formula & symmetry & system & measured & theory & remark & result \\
\hline
HgN2 & #12 & - & - & PBEsol & - & cell length a 3.398 angstrom; length of lattice vector b 5.747 angstrom; c-axis lattice parameter 7.714 angstrom; density ρ 5.054 g/cm3; average nearest-neighbor distance ⟨dNN⟩ 1.851 angstrom; lattice angle β of the conventional cell 94.20 deg \\
zinc telluride (ZnTe) & #216 & uniaxially strained by +1.2% along [001] & unstrained ZnTe (F-43m): band gap = 2.26 eV & mTASK & - & computed bandgap 2.6 eV \\
RhPt5 & #123 & - & - & PBEsol & - & computed bandgap 0.0 eV \\
rhombohedral ScCuO2 & - & - & optical gap = 3.88 eV (3-layer polytype, powder, UV-vis absorption spectra) & sX-LDA & - & computed bandgap 4.1 eV \\
GaAlP2 & #156 & uniaxially strained by +2% along [11-20] & - & MACE-MPA-0 (machine-learned potential) & - & volume per atom 21 Å³ per atom \\
Ta2V & #139 & - & - & PBEsol & - & bulk modulus 203 GPa \\
La3Al4Ge2 & #189 & - & - & SevenNet-l3i5 (machine-learned potential) & - & isotropic shear modulus μ (Hill approximation) 17.75 GPa; Young's modulus (Voigt–Reuss–Hill average) 48.54 GPa; elastic stiffness constant C11 68.66 GPa; elastic stiffness constant C12 49.55 GPa; elastic stiffness constant C13 55.35 GPa; elastic stiffness constant C33 107.7 GPa \\
RhSn2 & #140 & - & - & HSE06 & without LO-TO splitting & highest phonon wavenumber at q = 0 (without LO–TO splitting) 236 cm-1 \\
BaSrAsI & #160 & +0.8% equibiaxial strain in (11-20) & - & r2SCAN & without LO-TO splitting & highest phonon wavenumber at q = 0 (without LO–TO splitting) 147 cm-1 \\
CrNiO3 & R-3 & - & - & CHGNet 0.3.0 (machine-learned potential) & - & isotropic shear modulus μ (Hill approximation) 40.14 GPa; Young's modulus (Voigt–Reuss–Hill average) 109.1 GPa; elastic stiffness constant C11 197.3 GPa; elastic stiffness constant C12 122.5 GPa; elastic stiffness constant C13 94.77 GPa; elastic stiffness constant C33 157.6 GPa \\
lithium platinate (Li2PtO3) & #12 & uniaxially strained by +1.5% along [100] & - & r2SCAN & - & ε(0) 20 \\
CaTaVO6 & #8 & - & - & AM05+U & - & hole effective mass (harmonic mean over directions) 5.259 mₑ \\
ScAgZnAl & #216 & +2% equibiaxial strain in (001) & - & r2SCAN & - & volume per atom 17 Å³ per atom \\
NbAu3 & P4/nmm & on the lattice of VAu3 & - & r2SCAN & - & average nearest-neighbor distance ⟨dNN⟩ 2.762 angstrom; average distance from the Nb site to its 9 nearest neighbors 2.879 angstrom \\
La2Pd3NiAl2 & #156 & - & - & PET-OMat-S (machine-learned potential) & - & isotropic shear modulus μ (Hill approximation) 29.17 GPa; Young's modulus (Voigt–Reuss–Hill average) 78.18 GPa; elastic stiffness constant C11 137.7 GPa; elastic stiffness constant C12 69.52 GPa; elastic stiffness constant C13 55.39 GPa; elastic stiffness constant C33 107.5 GPa \\
ZrCuGe & #189 & - & - & SCAN+rVV10 & doubtful: it includes the strain energy of another functional's geometry & formation energy -0.6 eV atom⁻¹ \\
BePbPAs & #24 & - & - & r2SCAN & - & density ρ 6.047 g/cm3; average nearest-neighbor distance ⟨dNN⟩ 2.327 angstrom; cell length a 5.596 angstrom; length of lattice vector b 5.596 angstrom; c-axis lattice parameter 11.30 angstrom; average distance from the Pb site to its 4 nearest neighbors 2.665 angstrom \\
Ta3AlC2 MAX phase & - & uniaxially strained by +1.5% along [1-100] & unstrained Ta3AlC2 (P63/mmc): a = 3.1, c = 19.2 Å (293 K, diffraction), density = 12.2 g/cm³ (theoretical density from lattice parameters) & r2SCAN & - & cell length a 3.120 angstrom; c-axis lattice parameter 19.12 angstrom; density ρ 12.35 g/cm3; average nearest-neighbor distance ⟨dNN⟩ 2.302 angstrom; minimum first-shell distance around C 2.187 angstrom; maximum first-shell bond length around carbon 2.226 angstrom \\
VTiCN & #160 & under 7.5 GPa & - & HSE06 & - & mean density of states in a window of roughly ±0.2 eV centred on EF 0.289 states/eV per atom; Fermi-surface average of vF 5.862 10⁵ m/s \\
SrPb2O2I2 & C2/m & - & - & r2SCAN+rVV10 & - & formation energy -1.7 eV atom⁻¹ \\
Na2La4Ta2S11O & #1 & - & - & MACE-MPA-0+D3(BJ) (machine-learned potential) & - & transverse acoustic velocity vT in polycrystalline form 2.279 km/s; Debye characteristic temperature from elastic data 271.5 K \\
Sc7GaN8 & #123 & - & - & PBEsol & - & isotropic shear modulus μ (Hill approximation) 157.9 GPa; Young's modulus (Voigt–Reuss–Hill average) 379.5 GPa; elastic stiffness constant C11 428.8 GPa; elastic stiffness constant C12 86.01 GPa; elastic stiffness constant C13 118.1 GPa; elastic stiffness constant C33 405.7 GPa \\
Ba2PtH4 & #139 & - & - & BEEF-vdW & - & elastic stiffness constant C33 55.76 GPa; elastic stiffness constant C44 4.53 GPa; VRH Poisson's ratio 0.337; polycrystalline P-wave velocity 2.747 km/s; transverse acoustic velocity vT in polycrystalline form 1.362 km/s; Debye characteristic temperature from elastic data 173.2 K \\
ZnIr2Sn2 & #164 & - & - & r2SCAN & - & volume per atom 18 Å³ per atom \\